Simulation summary

Q: What does HSE06 give for Li2Hf3O7 [P63]?
A: The calculated energy band gap is 6.3 eV.

Q: What does the Bethe-Salpeter equation (on r²SCAN's bands) give for vacancy-ordered double perovskite cesium hexabromoplatinate(IV) (gap: HSE06)?
A: The S1 exciton binding energy (BSE) is 1.023 eV, the first bright exciton energy above S1 is 850 meV, the total oscillator strength density of the lowest-lying bright exciton is 0.08 per nm³, the oscillator strength f of the lowest-energy bright exciton, maximized over light polarization is 0.1 per nm³ and the singlet–triplet energy gap ΔEST is 291.9 meV.

Q: What does r2SCAN give for Rb2KAlF6 [Fm-3m]?
A: The density ρ is 3.60 g/cm^3, the E_hull (compound itself excluded from the hull) is -25 meV atom⁻¹ and the cohesive energy of the solid is 4.57 eV per atom.
Experimentally, Rb2KAlF6 (Fm-3m) has a density of 3.554 g/cm³ (elpasolite, single crystal, 293 K, X-ray density, single-crystal X-ray diffraction).

Q: What does r2SCAN give for Pt2CuCd [P4/mmm]?
A: The average volume per atom is 15 Å3/atom.

Task: estimate the r2SCAN result for RbReN2 [Cmce].
Answer: E_f -0.3 eV per atom

Task: estimate the HSEsol result for CuScS2 [I-42d].
Answer: calculated minimum direct band gap 2.45 eV, density ρ 3.48 g/cm^3 and E_hull (compound itself excluded from the hull) 180 meV atom⁻¹
As measured, CuScS2 (P3m1) has a smallest direct gap of 2.3 eV (optical absorption).

Task: estimate the PBE result for ScNiB2 [Pnma].
Answer: shear modulus of elasticity 128 GPa and Young's modulus (Y) 312 GPa

Task: estimate the PBE result for Hf5C4S [P63/mmc].
Answer: average volume per atom 14 Å3/atom

Task: estimate the PBE result for ZrNbMoB7 [R-3m].
Answer: bulk modulus B0 271 GPa

Q: What does r²SCAN+U give for MnPtF6 [R-3]?
A: The density ρ is 5.71 g/cm^3.
When it is measured, the density is 5.64 g/cm³ (LiSbF6 type, powder).

Q: What does r2SCAN give for Os2NbAl [Fm-3m]?
A: The shear modulus of elasticity is 150 GPa and the Young's modulus (Y) is 381 GPa.

Task: estimate the PBEsol result for cinnabar mercury(II) telluride.
Answer: thermal pressure coefficient at room temperature (PBEsol) 2.14 MPa/K

Task: estimate the r²SCAN+rVV10 result for PbLuCuS3 [Cmcm].
Answer: calculated direct-gap volume deformation potential aV -0.77 eV

Q: What does r²SCAN+U give for NiCo2TeO6 [R3]?
A: The maximum local magnetic moment is 2.59 μ_B, the volume magnetization μ0M is 0.00 T and the ferromagnetic stabilization energy relative to the lowest competing magnetic order is -9 meV per magnetic atom.

Q: What does PBE give for MgFeCo [Imma]?
A: The density ρ is 5.64 g/cm^3, the E_hull (compound itself excluded from the hull) is 69 meV atom⁻¹, the cohesive energy of the solid is 3.79 eV per atom and the D(EF) is 0.96 per eV per atom.

Task: estimate the HSE06 result for calcium carbonate [P41].
Answer: calculated minimum direct band gap 6.82 eV